PBEsol gives Hf3CdC [Cmcm] a ΔEf of -0.48 eV per atom. rev-vdW-DF2 predicts that tetragonal Sn₂CdS₃ [I4/mmm] (I4mm-type ordering) has a DOS near EF (about ±0.4 eV) of 0.088 states/eV per atom and a configurational energy (I4/mmm ordering taken as zero) of 0.000 meV per atom. r2SCAN predicts that cubic Sn₄Cu₄Pt₃NiSc₄ [P-43m] ((001) in-plane biaxial strain of +3%) has a V/N of 16.8 Å³/atom. PBEsol predicts that hexagonal Sn₅GaMn₆Zr [P-6m2] has a DOS near EF (about ±0.4 eV) of 0.626 states/eV per atom, a spin polarization near EF of 2.02 %, an arithmetic mean of the Voigt and Reuss shear moduli of 85.93 GPa, an aggregate Young's modulus Y (VRH) of 212.2 GPa, a stiffness matrix element C11 of 268.9 GPa and a stiffness matrix element C12 of 80.41 GPa. PBEsol gives orthorhombic Nb₂NaKSe₆ [Cmm2] (remark: without LO-TO splitting) a highest Γ-point phonon frequency of 317 cm-1. LC-ωPBE gives triclinic HgCaBaP₂ [P1] (P1 site ordering, fraction of unlike pairs = 64%) a calculated energy gap of 5.28 eV. HSE06 predicts that hexagonal Bi₂GaZr₃Hf₃ [P-62m] (remark: doubtful: it includes the strain energy of another functional's geometry) has a ΔEf of -0.51 eV per atom. rev-vdW-DF2 gives orthorhombic SO₂ [Aea2] a conduction-band effective mass of 2.51 mₑ. HISS gives monoclinic C₈H₆Se₂ [P2₁/c] (at 3 GPa) a calculated min. direct gap of 3.366 eV. LDA predicts that monoclinic Pb₄Zn₂I₁₁Br [Pm] has a calculated energy gap of 1.52 eV. Measurements on C10H34N4Na2O22P4 (P-1) find a = 6.666, b = 6.676, c = 15.571 Å (193 K, X-ray diffraction, on the paper's own axes). r²SCAN+D3(BJ) gives triclinic C₁₀H₃₄N₄Na₂O₂₂P₄ [P-1] a b lattice parameter of 6.614 Å, a c-axis length of 15.40 Å, a density ρ of 1.849 g/cm3 and a ⟨dNN⟩ of 1.150 Å. SCAN+rVV10 gives Zr2SnSSe5 [Cm] a V/N of 25.9 Å³/atom. HSE06+BSE gives rhombohedral GaLuB₂O₆ [R-3] ((0001) in-plane biaxial strain of -3%) (remark: doubtful) a ground-state direct-exciton binding energy of 1.742 eV, a spectral position of the lowest-energy bright exciton of 5.580 eV and a n_BSE(589 nm) of 1.911. HSE06 predicts that rhombohedral GaHf₂C [R3m] has a lowest optical phonon frequency at Γ (imaginary shown as negative) of 100.2 cm-1. r2SCAN predicts that Ca3Sc3Ge2TaO14 [P321] has a harmonic mean of the directional hole effective masses of 2.010 mₑ. vdW-DF3-opt1 predicts that rhombohedral Pt₆Ta₇ [R-3m] has a DOS near EF (about ±0.4 eV) of 0.731 states/eV per atom. HSE06 predicts that orthorhombic Pb₆S₂SeTe₃ [Pmmm] ((001) in-plane biaxial strain of +0.75%) has a V/N of 31.7 Å³/atom. AM05 predicts that monoclinic Ru₃NbO₈ [C2/m] (at 20 GPa) has a DOS near EF (about ±0.4 eV) of 0.661 states/eV per atom. PBEsol gives Au8Zn2Mg [C2/m] a mean Mg-site bond distance (CN = 12) of 2.879 Å. PET-OMAD-S (machine-learned potential) predicts that Sc5In4Tl [P4/mmm] has a K0 of 69 GPa. HSE06 predicts that trigonal Al₂WNb₃C₂ [P3m1] has a lowest optical phonon frequency at Γ (imaginary shown as negative) of 79.62 cm-1. In experiments on unstrained NbS (P63/mmc), the volume is 15.42 Å³/atom (diffraction). HSE06 gives NiAs-type NbS (-2.25% uniaxial deformation along [11-20]) a V/N of 15.1 Å³/atom. r²SCAN+D3(BJ) predicts that C14H22Cl2Cu2N4O2 [P-1] (at 6 GPa) has a calculated energy gap of 0.88 eV. MS1 gives orthorhombic Al₂MnGe [Cmcm] (spin-polarized, FM) a DOS near EF (about ±0.4 eV) of 0.262 states/eV per atom, a spin polarization near EF of 23.54 % and a largest on-site spin moment of 1.022 Bohr magnetons. PBEsol predicts that monoclinic TiCoScSi₂ [C2/m] ((100) in-plane biaxial strain of +2%) has a DOS near EF (about ±0.2 eV) of 0.660 states/eV per atom, a strain energy of 9.724 meV per atom and an average in-plane normal stress (+ tensile, − compressive) of 5.304 GPa. r²SCAN+D3(BJ) predicts that rhombohedral AlSCl [R3m] (+0.8% uniaxial deformation along [11-20]) has a calculated min. direct gap of 4.432 eV. HSEsol gives tetragonal CoNbSe₂ [P-4m2] ((001) in-plane biaxial strain of +2.4%) a magnetization M of 0.18 μ_B/atom. LAK gives monoclinic Cd₃PbS₄ [Pm] ((001) in-plane biaxial strain of +2.25%) a harmonic mean of the directional hole effective masses of 0.905 mₑ, a strain energy of 5.290 meV per atom and an average in-plane normal stress (+ tensile, − compressive) of 1.313 GPa. r2SCAN gives rhombohedral WLaMg₂O₆ [R3] a density ρ of 6.613 g/cm3, a ⟨dNN⟩ of 2.034 Å, a lattice constant a of 5.408 Å, a c-axis length of 13.90 Å and a mean La-site bond distance (CN = 6) of 2.503 Å. r2SCAN gives hexagonal InY₃N₂ [P6₃/mmc] (at 4 GPa) a volume change of -3.389 %. vdW-DF2 predicts that trigonal ZrCr₄Se₈ [P-3m1] (non-spin-polarized) (remark: doubtful: it includes the strain energy of another functional's geometry) has a total energy with respect to the ferromagnetically initialized calculation of 1414 meV per Cr atom. LAK predicts that β-berlinite (AlPO₄) has a conduction-band effective mass of 0.53 mₑ.